First-principles data

[r²SCAN-L] Zn2CdHgS3Se (No. 38), under biaxial strain of +2.25% in the (100) plane: average volume per atom = 24.1 Å³/atom
[PBEsol] Pt3Ni2Cu (No. 123): elastic stiffness c13 = 200.9 GPa, elastic stiffness c33 = 291.3 GPa, elastic stiffness c44 = 123.1 GPa, largest single-site spin moment (m_max) = 0.694 μB, Poisson's ratio (Hill) = 0.329, vL (polycrystal) = 4.749 km/s
[r²SCAN] Li6NO5I (F-43m): calculated minimum direct band gap = 4.723 eV
[PBEsol] tetragonal AgGaS2, [001] axis strained uniaxially by +0.75%: elastic strain energy = 0.135 meV atom⁻¹, σ (uniaxial, tension positive) = 0.278 GPa
[PBEsol] CaCoMnGe2 (I-4m2): average volume per atom = 16.2 Å³/atom
[optB88-vdW] Mo4GaC2As (No. 187), in the V4GaC2As lattice: average DOS within approximately ±0.2 eV of the Fermi level = 0.559 states/eV per atom
[HSE06] LaAlSe2 (No. 11): calculated minimum direct band gap = 1.690 eV
[HSE06+D3(BJ)] CuC2N2Te2 (P-1) (remark: without LO-TO splitting): highest Γ-point phonon frequency = 2249 cm⁻¹
[PBEsol+DMFT] Ru2AlP (No. 123): largest long-lived d-shell local moment in the paramagnetic state = 0.048 μB, largest instantaneous d-shell moment m_inst = 1.432 μB, m*/m_band = 1.081
[WC] RbC2N2Br (C2/m): average volume per atom = 29.3 Å³/atom
[PET-OMAD-S (machine-learned potential)] TaMoAu2 (No. 65) (remark: without LO-TO splitting): highest Γ-point phonon frequency = 186 cm⁻¹
[PBEsol] ScInAlN3 (No. 156), under biaxial strain of +1% in the (0001) plane: elastic strain energy = 3.160 meV atom⁻¹, average in-plane normal stress (+ tensile, − compressive) = 4.749 GPa
[HSE06+D3(BJ)] CaZnAsCl (No. 166): formation energy per atom = -1.49 eV/atom
[r²SCAN] Ag2GeTe2S (Cmc21): maximum first-shell bond length around germanium = 2.548 Å
[rev-vdW-DF2] Ca6HfSe2S6 (No. 225): formation energy per atom = -2.14 eV/atom
[HSE06] Ba3Lu4O9 (No. 146), [1-100] axis strained uniaxially by +0.75%: calculated minimum direct band gap = 4.981 eV [experimental value: unstrained Ba3Lu4O9 (R3): band gap 5.64 eV (powder, diffuse reflectance)]